Simulation summary

SrMg3SnN4 (space group Cm) by DD-r²SCANH -> calculated smallest direct gap 2.627 eV
AuCu2Zn (space group P4/mmm) by WC -> calculated band gap 0.0 eV
ZrSSe (space group P-3m1) by DFT (LDA) -> calculated band gap 0.2 eV [observed: band gap 1.46 eV (single crystal, n-type, approximate)]
Sc2TiGaO (space group P4/mmm) by DFT (LDA) -> net moment 0.0 μB per atom
NaBaTeF (space group P4/nmm) by DFT (LDA) -> mean electron mass 0.27 electron masses
NbW2Si6 (space group C222) by PET-MAD-S 1.6 (machine-learned potential) -> shear modulus (Hill average) 150.0 GPa, Young's modulus (Hill average) 355.7 GPa, Poisson's ratio (Hill average) 0.186, longitudinal speed of sound in a polycrystal 6.754 km/s, transverse speed of sound in a polycrystal 4.195 km/s, elastic Debye temperature 576.5 K
ScBi3Se2Te4 (space group Pm) by mTASK (remark: doubtful) -> hole mass (harmonic mean over directions) 0.852 m_e
ordered AgIn0.5Al0.5SSe (space group C2) by DFT-PBEsol (remark: doubtful) -> mean electronic relative permittivity 7.929, long-wavelength refractive index (mean over directions) 2.816
Ag2InBS4 (space group I-4), in the Ag2GaBS4 lattice by DD-r²SCANH -> calculated smallest direct gap 2.930 eV
Ga4AsBi3 (space group R3m) by DFT-PBEsol -> lowest optical phonon at the zone centre (negative if imaginary) 26.09 cm⁻¹
magnesium oxide (MgO) (space group P4_2/mnm), -1% [110] uniaxial strain by PET-OMAD-S (machine-learned potential) -> volume 12 Å³ per atom [observed: unstrained MgO (Fm-3m): volume 9.31 Å³/atom (296 K, diffraction)]
Ge3As4 (space group P-43m) by DFT-PBEsol (remark: without LO-TO splitting) -> top optical phonon 271 cm⁻¹
VWS3Se (space group P3m1), in the TaWS3Se lattice by r²SCAN+D3(BJ) -> lowest optical phonon at the zone centre (negative if imaginary) 23.58 cm⁻¹
TaRhP (space group P-62m) by MACE-MPA-0 (machine-learned potential) -> bulk modulus 237 GPa
V2Al (space group I4/mmm) by MACE-MPA-0 (machine-learned potential) -> energy of formation -0.2 eV per atom
Mn2CoSn (space group F-43m), biaxially strained by -1% in the (111) plane by MACE-MPA-0 (machine-learned potential) (remark: without LO-TO splitting) -> top optical phonon 217 cm⁻¹